Computed values

Compound & Symmetry & experimental value & Theory & Result \\
\hline
D022-TiGa3 & - & - & rev-vdW-DF2 & density of states N(E) averaged over approximately E_F ± 0.2 eV 0.368 states/eV per atom; Fermi velocity averaged over the Fermi surface 5.448 10⁵ m/s \\
Hf2Ge & #140 & - & PBEsol & incompressibility 145 GPa \\
ordered Cs0.25K0.75H & #221 & - & LDA & harmonic average of the effective mass of holes over crystal directions 0.664 mₑ; G_Hill 10.52 GPa; E_VRH 25.84 GPa; maximum phonon frequency at Γ (simulation cell) 772.4 cm^-1; ΔH_mix relative to KH (Fm-3m) and CsH (Fm-3m) 39.57 meV atom⁻¹; isotropic Poisson ratio (VRH) 0.228 \\
copper & - & volume 11.81 Å³/atom (diffraction) & PW91 & volume 12 A^3/atom \\